Calculated properties

Task: estimate the r²SCAN-L result for Heusler TiCo2Al (Fm-3m) (+3% [001] uniaxial strain).
Answer: magnetization M 0.2 Bohr magnetons per atom
Experiment gives unstrained TiCo2Al (Fm-3m) a saturation moment per atom of 0.185 μB.

Task: estimate the OFR2 result for rock-salt neptunium monosulfide.
Answer: magnetization M 1.9 Bohr magnetons per atom

Q: What does HSE06+D3(BJ) give for VSnSe3Te (Cm)?
A: The magnetization M is 0.2 Bohr magnetons per atom.

Q: What does r²SCAN+rVV10 give for LaMnSbO6 (P312) (biaxial ε∥ = +2%, (0001) plane)?
A: The magnetization M is 0.3 Bohr magnetons per atom.

Q: What does DFT-PBEsol give for Co2PdFe4 (I4mm) (biaxial ε∥ = -0.8%, (110) plane)?
A: The magnetization M is 2.0 Bohr magnetons per atom.

Task: estimate the PBEsol+SOC result for Co3Si (Pm-3m) (magnetic moments reversed on every other (111) plane).
Answer: magnetization M 0.0 Bohr magnetons per atom

Q: What does DFT-r2SCAN give for NiFe3O6 (Cmmm) (remark: not the ground state; doubtful)?
A: The magnetization M is 0.8 Bohr magnetons per atom.

Task: estimate the PBEsol+SOC result for Co3Mn2Al2Ni (P-4m2).
Answer: magnetization M 1.1 Bohr magnetons per atom